Simulation summary

As measured, GaN (P63mc) has a highest zone-centre phonon of 692 cm⁻¹ (300 K, inelastic x-ray scattering). At the SCAN level, wurtzite GaN [P63mc] (remark: without LO-TO splitting) shows a highest-frequency Γ mode without LO–TO splitting of 689 cm⁻¹.
According to HSE, CsCl-type AuCs has a formation enthalpy of -0.3 eV atom⁻¹.
When Nb2MgO6 (Pbcn) is measured, the optical gap is 4.2 eV (single crystal, 15 K, optical absorption edge). According to PBE0, columbite Nb2MgO6 has a calculated band-gap energy of 6.1 eV.
As measured, CrB (Cmcm) has a volume of 8.55 Å³/atom (diffraction). According to LDA, CrB [Cmcm] has a volume of 8 Å³ per atom.
According to RPA, trigonal In3Pd2 [No. 164] (on the r2SCAN structure) has a cohesive energy (Ec) of 3.46 eV atom⁻¹.
According to PBE0, CdCl2-type NiCl2 (remark: in its own antiferromagnetic order) has a magnetization M of 0.0 μB/atom.
When Tl2TeI6 (P21/c) is measured, the volume is 40.12 Å³/atom (diffraction). According to RPBE, monoclinic Tl2TeI6 [No. 14] (remark: it relaxed far from the starting structure) has a volume of 57 Å³ per atom.
At the optB86b-vdW level, hexagonal HfB2 shows an elastic constant C33 of 455 GPa, an elastic constant C44 of 264 GPa and an elastic constant C66 of 265 GPa.
In the lab, PbFe12O19 (P63/mmc) shows a saturation moment per atom of 0.625 μB (magnetoplumbite). According to HSEsol, PbFe12O19 [P63/mmc] has a magnetization M of 0.6 μB/atom.
According to PBE+U, monoclinic NiPS3 [No. 12] has a volume of 23 Å³ per atom.
At the an optimally tuned hybrid with spin-orbit coupling level, marcasite-type RuAs2 [No. 58] (on the r2SCAN structure) shows a calculated Eg^dir of 1.14 eV.
At the r²SCAN level, A15 V3Ge [No. 223] shows a V spin moment of 0.13 μB.
According to optB86b-vdW, orthorhombic Nb2Bi2SrO9 has a formation enthalpy of -2.5 eV atom⁻¹.
As measured, FeGdO3 (Pnma) has a volume of 11.50 Å³/atom (diffraction). According to r2SCANh, gadolinium orthoferrite (FeGdO3) has a volume of 11 Å³ per atom.
As measured, SnCdCu2Se4 (I-42m) has a band gap of 0.96 eV. According to HSE06+D3, stannite SnCdCu2Se4 has a calculated band-gap energy of 0.8 eV.
In the lab, Ba5In4Te4S7 (Imm2) shows a volume of 31.43 Å³/atom (293 K, diffraction). At the r2SCAN+rVV10 level, Ba5In4Te4S7 [Imm2] shows a volume of 32 Å³ per atom.
As measured, Rh2Si (Pnma) has a = 5.41, b = 3.93, c = 7.38 Å (X-ray diffraction, on the paper's own axes). At the r2SCAN-L level, orthorhombic Rh2Si [No. 62] shows a lattice parameter along the a axis of 5.555 Å, a lattice parameter b of 3.939 Å and a unit-cell edge length c of 7.359 Å.
At the r2SCAN+rVV10 level, C15 NbCo2 [Fd-3m] shows a cohesive energy (Ec) of 5.66 eV atom⁻¹.
When LaS (Fm-3m) is measured, the volume is 25.08 Å³/atom (diffraction). At the PET-OMat (a learned potential that was trained on PBE), at its own relaxed structure and not DFT's level, B1 LaS shows a volume of 25 Å³ per atom.
At the rVV10 level, hexagonal Ni5Pr [No. 191] (remark: 4f moments left out) shows a magnetization M of 0.2 μB/atom.
Experimentally, SnSe (Pnma) has a band gap of 0.9 eV (Pnma, indirect). At the r2SCANh level, orthorhombic SnSe [No. 62] (on the r2SCAN+rVV10 structure) shows a calculated band-gap energy of 1.2 eV.
According to r2SCAN+D3, alpha-W2YbKO8 has a formation enthalpy of -2.7 eV atom⁻¹.
According to G₀W₀@PBE, Pr2Te4O11 [C2/c] (on the r2SCAN structure) (remark: 4f levels left out) has a calculated band-gap energy of 5.1 eV.
As measured, MgSiP2 (I-42d) has a volume of 20.65 Å³/atom (diffraction). At the r²SCAN level, chalcopyrite MgSiP2 [I-42d] shows a volume of 21 Å³ per atom.